First-principles data

When BiNbO<sub>4</sub> in I4<sub>1</sub>/a is calculated with DFT-r2SCAN, the mean atomic volume is 13.4 A^3/atom. Experimentally, BiNbO4 (P-1) has a volume of 13.55 Å³/atom (diffraction). We ran DFT-r2SCAN on Au<sub>2</sub>GaZn in P6<sub>3</sub>/mmc (at 10 GPa) and found that its mean atomic volume is 16.2 A^3/atom.